PET-MAD-S 1.6 (machine-learned potential) run on KLiHI [P4mm], ε_biax = +1.5% in the (100) plane finished: atomic volume = 28.3 Å3/atom
GGA-PBEsol run on Pt₃Cu₂Hg₃ [P4mm], ε_biax = -0.5% in the (001) plane finished: atomic volume = 16.2 Å3/atom
PET-OMAD-S (machine-learned potential) run on tetragonal TiH₂, ε_biax = -0.8% in the (001) plane finished: atomic volume = 7.0 Å3/atom [expt.: unstrained TiH2 (I4/mmm): volume 7.25 Å³/atom (diffraction)]
PET-OMat-S (machine-learned potential) run on CsCl-type RuSi [Pm-3m], ε_biax = +1% in the (001) plane finished: atomic volume = 12.8 Å3/atom
PET-MAD-S 1.6 (machine-learned potential) run on InScO₃ [P6₃/mmc] finished: atomic volume = 12.8 Å3/atom
revPBE run on Ga₅AlAs₆ [Cm] finished: atomic volume = 24.7 Å3/atom
LDA run on ordered In₀.₂₅Ga₀.₇₅S [P3m1] finished: atomic volume = 21.5 Å3/atom
LDA run on ordered MoS₀.₅Se₁.₅ [P3m1] finished: atomic volume = 18.9 Å3/atom
vdW-DF-cx run on willemite-II Si₃N₄ finished: atomic volume = 9.8 Å3/atom [expt.: Si3N4 (P63/m): volume 10.39 Å³/atom (150 K, diffraction)]
GFN1-xTB (tight binding) run on ZrSe₂ [P4₂/nmc] finished: atomic volume = 23.8 Å3/atom
GGA-PBEsol run on TiSi₂O₆ [C2] finished: atomic volume = 14.8 Å3/atom
GGA-PBE run on InBP₂ [R3m], ε_biax = +1.2% in the (0001) plane finished: atomic volume = 18.9 Å3/atom
GGA-PBEsol run on Al₃BSb₂As₂ [Pmm2] finished: atomic volume = 23.3 Å3/atom
PET-OMat-S (machine-learned potential) run on ordered W₀.₆Mo₀.₄N [Cm], ε_biax = +1% in the (100) plane finished: atomic volume = 10.4 Å3/atom
GGA-PBEsol run on Re₃MoO₁₂ [Im-3m] finished: atomic volume = 13.3 Å3/atom
GGA-PBEsol run on TaNbMoP₃ [R3] finished: atomic volume = 15.0 Å3/atom
GFN1-xTB (tight binding) run on CaF2-type CoSi₂, ε_biax = +3% in the (001) plane finished: atomic volume = 14.0 Å3/atom [expt.: unstrained CoSi2 (Fm-3m): volume 12.87 Å³/atom (diffraction)]
MACE-MPA-0 (machine-learned potential) run on Ru₂Co₂PdSi₁₀ [R3m] finished: atomic volume = 14.5 Å3/atom
SevenNet-0 (machine-learned potential) run on KCrS₂ [R-3m], ε_biax = -2.4% in the (0001) plane finished: atomic volume = 20.0 Å3/atom [expt.: unstrained KCrS2 (R-3m): volume 19.99 Å³/atom (diffraction)]
rev-vdW-DF2 run on WNbSe₂Te₂ [P3m1], ε_biax = +0.8% in the (0001) plane finished: atomic volume = 24.1 Å3/atom
LDA run on ordered AlP₀.₅As₀.₅ [R3m], uniaxially strained by -1.5% along [0001] finished: atomic volume = 21.0 Å3/atom
GFN1-xTB (tight binding) run on ordered AlAs₀.₇₅Sb₀.₂₅ [R3m], ε_biax = +2% in the (0001) plane finished: atomic volume = 23.1 Å3/atom
MACE-MPA-0+D3(BJ) (machine-learned potential) run on ordered Na₀.₅Li₀.₅Ta₀.₅Nb₀.₅Se₃ [R3] finished: atomic volume = 22.6 Å3/atom
PBE+U run on Li₄Ni₃AlO₈ [R-3m] finished: atomic volume = 8.6 Å3/atom
Tersoff (force field) run on Ge₂Si [C2/m], ε_biax = -0.5% in the (010) plane finished: atomic volume = 21.5 Å3/atom
LDA run on In₃Ag₅O₄ [C2/m], at 6 GPa finished: atomic volume = 16.6 Å3/atom
GGA-PBE run on Hf₆Co₈Ni₈P₇ [Fm-3m] finished: atomic volume = 12.2 Å3/atom
GGA-PBEsol run on YGa₄BN₆ [P3m1] finished: atomic volume = 11.4 Å3/atom
GGA-PBE run on Ag₃Zn₃Ga₂ [Pmm2] finished: atomic volume = 16.7 Å3/atom
SevenNet-0 (machine-learned potential) run on Ba2PbHfO6 [P4/mmm] finished: atomic volume = 15.6 Å3/atom
GGA-PBE run on Pd₂AuAg [C2/m], at 5 GPa finished: atomic volume = 16.0 Å3/atom
r²SCAN run on C40 TaGe₂, ε_biax = -3% in the (10-10) plane finished: atomic volume = 15.4 Å3/atom [expt.: unstrained TaGe2 (P6222): volume 15.79 Å³/atom (diffraction)]